PdAgN2 in R-3m by DFT (PBEsol) => cell volume per atom 12.3 Å³/atom
MgRhPtAl in F-43m by DFT (PBEsol) => cell volume per atom 14.1 Å³/atom
HfPt2 in I4/mmm by PET-OMat-S (machine-learned potential) => cell volume per atom 17.4 Å³/atom
Ti3Al in Pmmn by DFT (PBEsol) => cell volume per atom 16.2 Å³/atom [measured: Ti3Al (P63/mmc): volume 16.72 Å³/atom (300 K, diffraction)]
La2YTi in Pmmm by r2SCAN+SOC => cell volume per atom 30.3 Å³/atom
Cd3ZnTe4 in Pmm2 by DFT (r2SCAN) => cell volume per atom 33.5 Å³/atom
Sc4YAl3N8 in R3m by N12 => cell volume per atom 10.3 Å³/atom
CaAg4P2 in Cmmm by DFT (r2SCAN) => cell volume per atom 18.4 Å³/atom
Al2TeSBr2 in P-1 by optB88-vdW => cell volume per atom 30.1 Å³/atom
SrBi2HfO6 in R3, at 4 GPa by MACE-MPA-0+D3(BJ) (machine-learned potential) => cell volume per atom 15.1 Å³/atom
Cs4SnPb3Sb4 in P3m1 by DFT (PBEsol) => cell volume per atom 41.1 Å³/atom
La3InS in Pm-3m by DFT (r2SCAN) => cell volume per atom 33.5 Å³/atom
ScAgIn in Pm by PET-OMat-S (machine-learned potential) => cell volume per atom 21.3 Å³/atom
ZrCuAl in P-6m2 by rev-vdW-DF2 => cell volume per atom 16.8 Å³/atom
MgScTi in I4mm by PET-MAD-S 1.6 (machine-learned potential) => cell volume per atom 21.3 Å³/atom
LaAsO4 in I41/amd by vdW-DF-cx => cell volume per atom 15.2 Å³/atom